Compound; Space group; System; observed; Method; Remark; Volume per atom [Å³ per atom]
AlB5N6; P-62m; -; -; GFN1-xTB (tight binding); doubtful: it relaxed to a cell whose proportions differ from the given one's by over 8%; 10.4
cubic ScAg2Mg; Fm-3m, No. 225; -1.2% biaxial strain parallel to (110); -; GGA-PBEsol; -; 18.1
Cd2Zn6S7Se; P3m1; -1.6% biaxial strain in the (0001) plane; -; Stillinger-Weber (force field); -; 20.9
trigonal CdGeN2; P3m1, No. 156; +1% biaxial strain parallel to (10-10); -; MACE-MPA-0 (machine-learned potential); -; 14.1
W4S3Se5; P3m1; -1% biaxial strain in the (0001) plane; -; PET-MAD-S 1.6+D3(BJ) (machine-learned potential); -; 19.3
monoclinic Al5InN4As2; Cm, No. 8; [001] axis strained uniaxially by -1.2%; -; GGA-PBEsol; -; 14.6
RuSTe; Cm; -2% biaxial strain in the (001) plane; -; GGA-PBEsol; -; 19.3
NaLiNb2O6; R3; -; -; AM05; -; 11.5
rhombohedral MoS2; -; -; volume = 17.68 Å³/atom (diffraction); PBE+D3(BJ); -; 17.2
rhombohedral GaCdInO4; R3m, No. 160; 7.5 GPa; -; SevenNet-l3i5 (machine-learned potential); -; 12.7
monoclinic AlGa5N6; Cm, No. 8; -; -; GGA-PBEsol; -; 11.2
shandite Ni3Sn2S2; -; +3% biaxial strain parallel to (11-20); unstrained Ni3Sn2S2 (R-3m): volume = 16.25 Å³/atom (diffraction); PET-MAD-S 1.6 (machine-learned potential); -; 16.9